Simulation summary

Crystal & Symmetry & System & Method & Remark & Result & lab value \\
\hline
Mg3SSeTe & P3m1, no. 156 & neutral Te monovacancy (V_Te), 54-atom cell, from the pure elements & DFT-PBE & - & formation energy 2.65 eV & - \\
ordered Ge0.5Si2.5N4 & Pm, no. 6 & - & PET-OMat-S (machine-learned potential) & - & formation enthalpy -0.97 eV atom⁻¹ & - \\
ScGa3Al2N6 & Cm, no. 8 & - & DFT-PBEsol & - & average volume per atom 11.5 Å^3/atom & - \\
FeSi-type RuSi & P2_13, no. 198 & Re replacing Ru (Re_Ru), 12.5% Re & DFT-PBE & - & a 4.744 Å; ⟨d⟩ from the doped site to its 13 NNs 2.723 Å; relative change in volume per atom 0.684 % & - \\
ordered In0.5Ga0.5AlO3 & Cm, no. 8 & neutral O monovacancy (V_O) (next to 3 Al), 30-atom cell & DFT-PBE & doubtful & calculated largest energy gap near the Fermi level 1.439 eV & - \\
ilmenite-type LiTaO3 & R-3, no. 148 & (11-20) facet, 7.9 Å film & PET-OMat-S (machine-learned potential) & - & surface energy per unit area 0.91 J/m2 & - \\
epsilon-In2S3 & - & - & HSE06@PBE & - & calculated band gap 1.13 eV & In2S3 (β, I41/amd): band gap = 2.0 eV (direct) \\
LiH & R-3m, no. 166 & neutral interstitial Li (Li_i), under -2.4% of biaxial strain in the (111) plane, 54-atom cell, H-rich & MACE-MPA-0+D3(BJ) (machine-learned potential) & - & formation energy 2.84 eV & - \\
α-quartz SiO2 & P3221 & N substituting for O, 1 in 18 & SevenNet-l3i5 (machine-learned potential) & - & energy of substitution 5.41 eV & - \\
GaAlNP & P3m1, no. 156 & (11-20) facet, 3.5 Å film & PET-MAD-S 1.6 (machine-learned potential) & - & surface energy per unit area 0.37 J/m2 & - \\
Pb3Sn2S4Se & R3m, no. 160 & - & PET-MAD-S 1.6 (machine-learned potential) & - & C44 40.31 GPa & - \\
Al5P3As2 & - & (100) film, about 8 Å thick ({110} on the underlying cubic axes), with Sb for the outermost As & r2SCAN+D4 & - & calculated Eg (direct) 1.535 eV & - \\
ZrGeO4 & Cmmm, no. 65 & - & DFT-PBEsol & - & Hill shear modulus 107.6 GPa; VRH Young's modulus 277.1 GPa & - \\
Si2CGe & Pmn2_1, no. 31 & - & RPBE & doubtful: it includes the strain energy of another functional's geometry & formation enthalpy 0.19 eV atom⁻¹ & - \\
CoNiAl5 & Cm & - & MACE-MPA-0 (machine-learned potential) & - & Hill shear modulus 30.94 GPa; VRH Young's modulus 85.11 GPa; νH 0.375; aggregate compressional wave velocity VP 5.982 km s⁻¹; aggregate shear-wave velocity VS 2.672 km s⁻¹; θD from elastic constants 374.0 K & - \\
CoPdPt2Ge2Si2 & I4mm, no. 107 & - & DFT-PBEsol & - & average volume per atom 14.1 Å^3/atom & - \\
rock-salt LiF & - & - & DFT (LDA) & - & average volume per atom 7.4 Å^3/atom & volume = 8.17 Å³/atom (diffraction) \\
In2SeS & R3m & sheet, 2 layers & DFT (LDA) & doubtful & VBM depth below vacuum 5.90 eV & - \\
GeTiO3 & R-3 & - & GLLB-SC & - & hole conductivity effective mass (directional harmonic mean) 0.569 m_0 & - \\
rutile MnF2 & - & (001) facet, 6.6 Å film & DFT-PBEsol & not the ground state & surface energy per unit area 0.55 J/m2 & - \\
FeB-type HfSi & - & (001) facet, 10.4 Å film & DFT-PBEsol & - & surface energy per unit area 2.58 J/m2 & - \\
BiSbTeSe2 & - & 2D sheet & WC & doubtful: it includes the strain energy of another functional's geometry & mixing enthalpy ΔH_mix with respect to BiSbTe3 and BiSbSe3 in the same 2D structure 20.88 meV atom⁻¹ & - \\
Ni3Si & P4/mmm, no. 123 & neutral Ni monovacancy (V_Ni) (site 2 of 2), under +2% of biaxial strain in the (001) plane, 32-atom cell, Si-rich & DFT-PBEsol & - & formation energy 1.07 eV & - \\
ordered InSb0.25P0.75 & P-43m, no. 215 & neutral P-on-Sb antisite defect (P_Sb), 32-atom cell, from the pure elements & DFT-r2SCAN & - & formation energy -0.57 eV & - \\